Computed values

* monoclinic BiSbTe<sub>3</sub> in Cm: PBE+D3(BJ) (remark: doubtful) density of states within about 0.2 eV of the Fermi level 0.049 states/eV per atom
* monoclinic GeSi<sub>2</sub>N<sub>4</sub> in Pm, (001) plane strained biaxially by +2.4%: DFT-LDA computed smallest direct gap 3.724 eV
* orthorhombic ruthenium disulfide in Pnnm: r2SCAN+rVV10 (remark: doubtful: it includes the strain energy of another functional's geometry) energy relative to the pyrite structure 38.52 meV/atom
* rhombohedral LaGaO3 in R-3c, +1.2% biaxial strain in the (0001) plane: GGA-PBE lowest optical phonon at the zone centre (negative if imaginary) 45.96 cm⁻¹
* CdZnIn4O8 in F-43m, -0.75% uniaxial strain along [001]: HSE06@PBE computed band gap 2.59 eV
* Ge2SSe in Amm2: r2SCAN+rVV10 mean electron effective mass 0.26 electron masses
* MgCd2STe2 in Imm2, +2% biaxial strain in the (100) plane: DFT-LDA energy relative to the unstrained cell 5.174 meV/atom, mean in-plane stress, positive in tension 1.446 GPa
* TaWMoP3 in Amm2: GGA-PBEsol formation energy -0.75 eV per atom
* rhombohedral ordered AlP<sub>0.75</sub>As<sub>0.25</sub> in R3m, -1% [1-100] uniaxial strain: GGA-PBE mean transverse strain 0.251 %
* tetragonal Fe<sub>2</sub>CoNi in P4/mmm, -2.25% [100] uniaxial strain, lateral dimensions fixed: DFT-LDA computed band gap 0.00 eV
* orthorhombic ordered Ga<sub>0.25</sub>In<sub>0.75</sub>As in Pmm2: SevenNet-0 (machine-learned potential) elastic Debye temperature 210.0 K
* tetragonal ZnSbAsO in P4/nmm, at p = 12 GPa: GGA-PBEsol density of states within about 0.2 eV of the Fermi level 0.078 states/eV per atom
* rhombohedral Zn<sub>7</sub>S<sub>4</sub>Se<sub>3</sub> in R3m: PET-OMAD-S+D3(BJ) (machine-learned potential) shear modulus (Hill average) 31.01 GPa, Young's modulus (Hill average) 81.78 GPa, elastic constant C11 125.5 GPa, elastic constant C12 53.41 GPa, elastic constant C13 45.71 GPa, elastic constant C33 134.7 GPa
* Al4ZrC4 in P-3m1, at 8 GPa: r²SCAN change in volume -3.928 %
* rhombohedral ordered GaAs<sub>0.25</sub>Sb<sub>0.75</sub> in R3m, cell parameters taken from In<sub>4</sub>AsSb<sub>3</sub>: LAK (remark: doubtful) density of states within about 0.2 eV of the Fermi level 0.033 states/eV per atom
* cubic silicon in Ia-3: MACE-MPA-0 (machine-learned potential) volume 18.4 Å³ per atom [experimental value: volume 18.26 Å³/atom (diffraction)]